With r²SCAN, we obtain for ordered In₀.₅Al₀.₅As₀.₂₅Sb₀.₇₅ (space group Imm2) an atomic volume of 25.0 Å3/atom.
Calculations on YScInN₃ (space group P3m1) with DFT-LDA yield a calculated bandgap energy of 1.08 eV.
Calculations on Li2MgMnPd4 (space group R-3m) (-3.6% biaxial strain in the (0001) plane, other dimensions held) with GGA-PBEsol yield a net magnetic moment μ of 0.55 μB per atom.
With GGA-PBEsol, we obtain for SrCdSnH₂ (space group P3m1) an E_f of -0.34 eV per atom.
Calculations on PbSi7C8 (space group P3m1) with HSE06@PBE yield a calculated lowest direct bandgap of 1.654 eV.
Calculations on ordered Si₀.₅Ge₀.₅ (space group I4̄m2) (-2.4% biaxial strain in the (001) plane) with Tersoff (force field) (remark: without LO-TO splitting) yield a highest phonon wavenumber at q = 0 (without LO–TO splitting) of 525 1/cm. As measured, Si0.5Ge0.5 (diamond-type random alloy, Fd-3m) has a highest zone-centre phonon of 490 cm⁻¹ (film, 300 K, Raman scattering).
With PBE+D3, we obtain for GeSSe (space group P3m1) (+1% uniaxial strain along [1-100]) a strain energy of 0.770 meV/atom and a σ (uniaxial, tension positive) of 1.141 GPa.
With PBE+U, we obtain for CsBeCrF₆ (space group P2₁/m) an a-axis length of 6.785 Å, a cell parameter along the b axis of 5.240 Å, a c of 8.555 Å and a conventional-cell β of 109.2 °.
With r²SCAN, we obtain for Re₂AgGa (space group P4/mmm) an a-axis length of 2.994 Å, a c of 6.668 Å, a volumetric mass density of 15.28 g/cm^3 and a mean nearest-neighbor separation of 2.634 Å.
With GGA-PBE, we obtain for TaWMo (space group Fmm2) an a-axis length of 3.211 Å, a cell parameter along the b axis of 4.588 Å, a c of 13.55 Å, a volumetric mass density of 15.33 g/cm^3, a mean nearest-neighbor separation of 2.742 Å and a min. W–1NN distance of 2.717 Å.
Calculations on HfMoN₂ (space group P6̄m2) with GGA-PBE yield an E_f of -0.85 eV per atom.
Calculations on cadmium titanate (CdTiO₃) (space group R3c) with SevenNet-l3i5 (machine-learned potential) yield a relative total energy (Imma phase taken as zero) of -10.85 meV/atom.
Calculations on germania (GeO₂) (space group C2/c) (+1.6% biaxial strain in the (001) plane) with PET-OMat-S (machine-learned potential) yield an atomic volume of 17.1 Å3/atom. When unstrained GeO2 (P42/mnm) is measured, the volume is 9.21 Å³/atom (diffraction).
Calculations on PdTa₂P₃F₃ (space group Cm) with DFT-LDA (remark: doubtful: it includes the strain energy of another functional's geometry) yield an E_f of -1.28 eV per atom.
Calculations on NiCo₂Si (space group Fm3̄m) with r²SCAN yield a D(E) averaged from about 0.2 eV below to about 0.2 eV above E_F of 0.772 states/eV per atom, an average Fermi velocity of 3.213 10⁵ m/s, a spin polarization around the Fermi energy of -55.50 % and a maximum spin magnetic moment on a single atom of 1.380 μ_B.
With GGA-PBE, we obtain for chalcopyrite NaPN2 (space group I-42d) an atomic volume of 11.2 Å3/atom. Measurements on it find a volume of 10.78 Å³/atom (diffraction).
Calculations on KLiHI (space group P4mm) (-1.5% biaxial strain in the (100) plane) with PBE+D3(BJ) (remark: doubtful) yield a reciprocal of the direction-averaged inverse hole effective mass of 0.603 m_e.
With GGA-PBE, we obtain for Ag₃Zn₃Ge₂ (space group Pmm2) a D(E) averaged from about 0.2 eV below to about 0.2 eV above E_F of 0.349 states/eV per atom.
With GGA-PBE, we obtain for InAlO₃ (space group R32) (-0.75% biaxial strain in the (11-20) plane) an out-of-plane strain normal to (112̄0) of 0.605 %.
With GGA-PBEsol, we obtain for Ru₇Ir₃ (space group P3m1) an atomic volume of 13.5 Å3/atom.
With PET-MAD-S 1.6 (machine-learned potential), we obtain for Ge4WZrO8 (space group P2/m) a lowest ω_opt(Γ) (< 0 if imaginary) of 75.00 1/cm.
With RPBE, we obtain for a sheet of Re2VS4Se2 a D(E) averaged from about 0.2 eV below to about 0.2 eV above E_F of 0.361 states/eV per atom.
With DFT-LDA, we obtain for Rb2Cr2O7 (space group C2/c) (+3% uniaxial strain along [010]) a calculated bandgap energy of 2.67 eV.
With r²SCAN, we obtain for CuPd₂AuSn₂ (space group P3̄m1) (at 7.5 GPa) an a-axis length of 4.551 Å, a c of 5.446 Å, a volumetric mass density of 12.08 g/cm^3, a mean nearest-neighbor separation of 2.667 Å, a min. Sn–1NN distance of 2.640 Å and a distance from tin to the furthest atom in its first coordination sphere of 3.030 Å.